With hybrid DFT (HSE06), we obtain for SnGe [R-3m] (-1% biaxial strain in the (0001) plane) a theoretical electronic band gap of 0.0 eV.
With PBE0, we obtain for Al2CO [R-3m] (+2.25% biaxial strain in the (10-10) plane, other dimensions held) a theoretical electronic band gap of 2.2 eV.
Experiment gives Cu2CdSiS4 (Pmn21) a band gap of 2.52 eV (powder, UV/Vis/NIR diffuse reflectance). Calculations on Cu2CdSiS4 [I-42m] with DD-r2SCANH yield a theoretical electronic band gap of 2.5 eV.
With hybrid DFT (HSE06), we obtain for CsKH4N2 [Pm] a theoretical electronic band gap of 3.2 eV.
With GW (G₀W₀@PBEsol), we obtain for HfRu₂In [Fm-3m] a theoretical electronic band gap of 0.0 eV.
With HLE17, we obtain for AlB₃P₃As [Pm] a theoretical electronic band gap of 1.3 eV.
Calculations on InSiS₃ [C2/m] with LMBJ yield a theoretical electronic band gap of 1.8 eV.
Calculations on OsGa [Pm-3m] (constrained to the FeGa lattice) with WC yield a theoretical electronic band gap of 0.0 eV.
Calculations on CuAgB₂S₄ [I-4] (+2.4% isotropic strain within the (100) plane) with DFT (LDA) yield a theoretical electronic band gap of 1.9 eV.
Calculations on PbSn [R-3m] (uniaxial strain ε = -3% along [1-100]) with PBEsol+SOC yield a theoretical electronic band gap of 0.0 eV.
Calculations on Rb₂Zn₂PAs [P-6m2] with M06-SX yield a theoretical electronic band gap of 1.0 eV.
With DD-r2SCANH, we obtain for Na₂HfCl₂Br₄ [C2/m] a theoretical electronic band gap of 6.1 eV.